mBEEF gives tetragonal Rb2MgCl2I2 (I4/mmm) a directional harmonic mean hole mass ⟨1/mh*⟩⁻¹ of 1.327 m₀.
GLLB-SC predicts that tetragonal BZrN2Cl (I-4m2) has a directional harmonic mean hole mass ⟨1/mh*⟩⁻¹ of 1.392 m₀.
HSE06 predicts that Zr3Pd4SbPAs2 (Fmm2) has a directional harmonic mean hole mass ⟨1/mh*⟩⁻¹ of 0.305 m₀ and an energy of mixing ΔE_mix (reference states: Zr3Pd4Sb2As2 and Zr3Pd4P2As2, both in space group I-42m) of 10.04 meV per atom.
rev-vdW-DF2 gives CaMgP2Te6 (R3) a directional harmonic mean hole mass ⟨1/mh*⟩⁻¹ of 0.756 m₀.
LAK predicts that monoclinic K3AgAu2As2 (C2/m) has a directional harmonic mean hole mass ⟨1/mh*⟩⁻¹ of 0.544 m₀ and an energy of mixing ΔE_mix (reference states: K3Au3As2 and K3Ag3As2, both in space group R-3m) of -10.41 meV per atom.
r²SCAN-L gives rhombohedral BeCd3TeSe3 (R3m) a directional harmonic mean hole mass ⟨1/mh*⟩⁻¹ of 0.359 m₀ and an energy of mixing ΔE_mix (reference states: BeCd3Se4 and BeCd3Te4, both in space group P-43m) of 12.26 meV per atom.
HSE06 gives orthorhombic HfSn2SiO8 (Immm) a directional harmonic mean hole mass ⟨1/mh*⟩⁻¹ of 1.600 m₀.
rVV10 gives a 2D sheet of monoclinic CaTlBr3 (P21/m) (number of layers: 2) a directional harmonic mean hole mass ⟨1/mh*⟩⁻¹ of 2.208 m₀.
r²SCAN+D3(BJ) predicts that a 2D sheet of triclinic SiAsS (P-1) (number of layers: 4) has a directional harmonic mean hole mass ⟨1/mh*⟩⁻¹ of 1.755 m₀.
PBEsol predicts that monoclinic Y2O3 (C2/m) has a directional harmonic mean hole mass ⟨1/mh*⟩⁻¹ of 0.876 m₀, a shear modulus (VRH average) of 51.34 GPa, a Hill Young's modulus EH of 138.3 GPa, a Poisson's ratio from the Hill-averaged bulk and shear moduli of 0.347, a longitudinal sound velocity vl (polycrystalline) of 6.230 km/s and an aggregate shear-wave velocity VS of 3.012 km/s. In the lab, Y2O3 (Ia-3) shows a shear modulus of 67 GPa, a Young's modulus of 169 GPa, a Poisson's ratio of 0.298 (293 K) and a transverse speed of sound of 3.67 km/s (polycrystal, 99.99% dense, ultrasonic pulse-echo). In the lab, Y2O3 (cubic, Ia-3) shows a longitudinal speed of sound of 6.66 km/s (polycrystal, 298 K, resonance).
LDA predicts that tetragonal CaMgAgGaSe4 (I-4) has a directional harmonic mean hole mass ⟨1/mh*⟩⁻¹ of 1.830 m₀ and an energy of mixing ΔE_mix (reference states: Mg2AgGaSe4 and Ca2AgGaSe4, both in space group I-42m) of 1.727 meV per atom.
r²SCAN+D3(BJ) predicts that monoclinic Mg4Se2IBr3 (Cm) has a directional harmonic mean hole mass ⟨1/mh*⟩⁻¹ of 0.642 m₀, a shear modulus (VRH average) of 15.53 GPa, a Hill Young's modulus EH of 38.98 GPa, an energy of mixing ΔE_mix (reference states: Mg2SeI2 and Mg2SeBr2, both in space group P-3m1) of 3.045 meV per atom and a Poisson's ratio from the Hill-averaged bulk and shear moduli of 0.255.